First-principles data

| Crystal | Symmetry | Case | Functional | Remark | Result | expt. |
|---|---|---|---|---|---|---|
| rutile TiO2 | P4_2/mnm, No. 136 | ε_biax = -1.2% in the (110) plane | DFT (PBE) | - | a 4.628 angstrom; c-axis length 2.930 angstrom; ρ 4.227 g/cc; mean nearest-neighbour distance 1.946 angstrom; shortest Ti–neighbor distance in the first coordination shell 1.939 angstrom; longest Ti–X distance (X = first-shell neighbor) 2.007 angstrom | unstrained TiO2 (rutile, P42/mnm): a = 4.593 Å, density 4.25 g/cm³ (synthetic) |
| Sn3SSe2 | P-3m1 | at 4.5 GPa | DFT (PBE) | - | lowest Γ-point phonon frequency excluding acoustic modes (imaginary reported as negative) 67.17 cm-1 | - |
| Sn5GePb4 | Imm2 | - | PBE+D3 | doubtful: it includes the strain energy of another functional's geometry | E_f 0.2 eV/atom | - |
| In2Ga5P7 | R3m, No. 160 | under uniaxial strain of +3% in the [1-100] direction | GFN1-xTB (tight binding) | - | E(ε) − E(0) 5.975 meV atom⁻¹; uniaxial stress σ (positive in tension) 2.770 GPa | - |
| CuPt-ordered InSb0.5As0.5 | - | - | PET-MAD-S 1.6 (machine-learned potential) | - | cell volume per atom 32 Å3/atom | - |
| CdCO3 | Pnma | - | rSCAN | - | effective mass of electrons 0.61 m₀ | - |
| Cr3TiSi4 | R3, No. 146 | - | DFT (PBE) | - | E_f -0.3 eV/atom | - |
| ZrSSe | P3m1 | -2.4% uniaxial strain along [11-20] | optB88-vdW | - | E(ε) − E(0) 5.341 meV atom⁻¹; uniaxial stress σ (positive in tension) -2.992 GPa | - |
| HfGe3O8 | C2/m, No. 12 | - | DFT (PBEsol) | - | cell volume per atom 10 Å3/atom | - |
| SnPbSSe | - | sheet | DFT (PBEsol) | without LO-TO splitting | highest-frequency Γ mode without LO–TO splitting 262 cm-1 | - |
| ordered Hf0.5Ti0.5O2 | Pmn2_1, No. 31 | under uniaxial strain of -1.5% in the [010] direction | DFT (PBEsol) | - | effective mass of electrons 1.02 m₀ | - |
| TiAlNb5Ru7 | Amm2 | +3% uniaxial strain along [010], other dimensions held | DFT (PBE) | - | mean nearest-neighbour distance 2.681 angstrom; shortest Nb–neighbor distance in the first coordination shell 2.640 angstrom; longest Nb–X distance (X = first-shell neighbor) 3.378 angstrom | - |
| MoNi | R-3m, No. 166 | - | PET-OMat-S (machine-learned potential) | - | cell volume per atom 13 Å3/atom | - |
| ordered ReS1.5Se0.5 | Cm, No. 8 | - | PBE+D3(BJ) | - | density of states N(E) averaged over approximately EF ± 0.2 eV 0.277 states/eV per atom | - |
| ScAl2BAs4 | P3m1 | - | DFT (PBE) | doubtful: the gap is so narrow that the bands may be inverted | hole effective mass (harmonic mean over directions) 0.352 m₀ | - |
| Al2PAs | Pmn21 | - | PBE+D3(BJ) | - | cell volume per atom 22 Å3/atom | - |